When an Al-for-Si substitution in tetragonal AuAg2SiSe4 in I-42m, #121 (1 of 4 replaced) is calculated with HSE06, the density of states within about 0.4 eV of the Fermi level is 0.440 states/eV per atom.

When a neutral Zn antisite on the Ag site in hexagonal intermetallic Ag3Zn3In in P63/m, #176 (28 atoms/cell) is calculated with HSE06 (remark: doubtful), the density of states within about 0.4 eV of the Fermi level is 0.204 states/eV per atom.

We ran EV93 on Au3TaS4 in P-43m and found that its mean electronic relative permittivity is 6.297, its long-wavelength refractive index (mean over directions) is 2.509 and its birefringence (extraordinary less ordinary index) is 0.000.

We ran GGA-PBEsol on monoclinic K2HSBr in P21/m, #11 and found that its mean electron mass is 0.38 m_e.

When a N-for-O substitution in rhombohedral ordered Ga0.5Al0.5O in R-3m, #166 (1 of 14 replaced) is calculated with LDA (remark: doubtful: it includes the strain energy of another functional's geometry), the substitution energy is 4.4 eV.

When the tetragonal vanadium silicide V3Si2(1 0 0) surface in P4/mbm, #127 (t_film = 9.5 Å) is calculated with LDA (remark: doubtful: it includes the strain energy of another functional's geometry), the surface energy is 3.1 J/m2.

We ran r²SCAN on a (001)-oriented slab of intermetallic Pd2Ni (roughly 12 Å in thickness, a {110} face of the cubic parent, outermost palladium substituted with copper) and found that its work function is 4.4 eV.

When the (11-20) surface of MgBe2P2 in P-3m1 (9.1 Å film) is calculated with SevenNet-0+D3(BJ) (machine-learned potential), the surface energy is 1.3 J/m2.

When the hexagonal intermetallic CaNi2Ga(10-10) surface in P63/mmc, #194 (t_film = 3.5 Å) is calculated with HISS (remark: doubtful: it includes the strain energy of another functional's geometry), the surface energy is 1.6 J/m2.

We ran GGA-PBEsol on a Ti-for-Zr substitution in orthorhombic Hf2ZrRhAu2Al3 in Amm2, #38 (1 of 4 replaced) and found that its density of states within about 0.4 eV of the Fermi level is 0.557 states/eV per atom.

When a (10-11)-oriented slab of intermetallic Ti2Ta (thickness of about 9 Å, with substitution of the outermost Ti by Zr) is calculated with GGA-PBEsol, the calculated band gap is 0.0 eV.

When a vanadium-for-Pb substitution in tetragonal lead selenide PbSe2 in I4/mcm, #140 (doped with 12.5% vanadium) is calculated with r²SCAN, the lattice constant a is 6.400 Å, the lattice constant c is 7.711 Å, the mean distance from the doped site to its 8 nearest neighbours is 2.857 Å and the change in volume per atom is -3.519 %.

When tetragonal intermetallic Ta2Ru5Co in P4/mmm, #123 is calculated with GGA-PBEsol, the bulk modulus is 299 GPa.

We ran HSE06 on a N-for-C substitution in cubic magnesium scandium carbide Mg2Sc6C in Fm-3m, #225 (1 of 4 replaced) and found that its density of states within about 0.4 eV of the Fermi level is 0.653 states/eV per atom.

We ran PBE0 on O substituting for S (site 1 of 3) in Ag2CdSiS4 in Pmn21 (1 in 16) and found that its calculated widest gap near the Fermi level is 2.679 eV and its calculated gap between filled and empty levels is 2.679 eV. When undoped Ag2CdSiS4 (Pmn21) is measured, the band gap is 2.56 eV (powder, diffuse reflectance).

We ran r2SCAN+rVV10 on the trigonal cadmium mercury zinc sulfide CdHg2ZnS4(11-20) surface in P3m1, #156 (t_film = 6.1 Å) and found that its electron affinity is 4.3 eV.